Simulation summary

NbTaN2 in #174; MS0; mean atomic volume: 11.3 Å^3/atom
GaInS2 in #11; LDA; mean atomic volume: 25.2 Å^3/atom
Al3Cu2 in #164; LDA; mean atomic volume: 14.1 Å^3/atom
Zr2Ge in #140; r2SCAN; mean atomic volume: 20.0 Å^3/atom
AuAgRh2Hf8 in #139; MACE-MPA-0 (machine-learned potential); mean atomic volume: 19.6 Å^3/atom
SnPb4S3Se2 in #44; r2SCAN; mean atomic volume: 27.4 Å^3/atom
Pd2B in #58, -1.2% biaxial strain parallel to (100); PET-MAD-S 1.6 (machine-learned potential); mean atomic volume: 12.6 Å^3/atom [experiment: unstrained Pd2B (Pnnm): volume = 12.47 Å³/atom (diffraction)]
ScGe2 (scandium digermanide) in #63, +1% biaxial strain parallel to (001); PET-OMat-S (machine-learned potential); mean atomic volume: 18.9 Å^3/atom
Hg2Mg2S3Se in #156; PBEsol+D3; mean atomic volume: 24.2 Å^3/atom
W3TiCN3 in #25; r²SCAN+SOC; mean atomic volume: 10.1 Å^3/atom
Hg2Cd2S3Se in P3m1; WC; mean atomic volume: 26.0 Å^3/atom
ZrHfSe2Te2 in #8, +3% biaxial strain parallel to (100); rVV10; mean atomic volume: 29.9 Å^3/atom
h-BN in P63/mmc; r²SCAN+rVV10; mean atomic volume: 8.8 Å^3/atom [experiment: volume = 9.04 Å³/atom (diffraction)]
Zn5Co in #155; optB88-vdW; mean atomic volume: 13.1 Å^3/atom
Pt10RhIr in #139; r²SCAN+SOC; mean atomic volume: 15.1 Å^3/atom
PtCo2Ti in #123, -1.5% biaxial strain parallel to (001); mBEEF (remark: doubtful); mean atomic volume: 12.6 Å^3/atom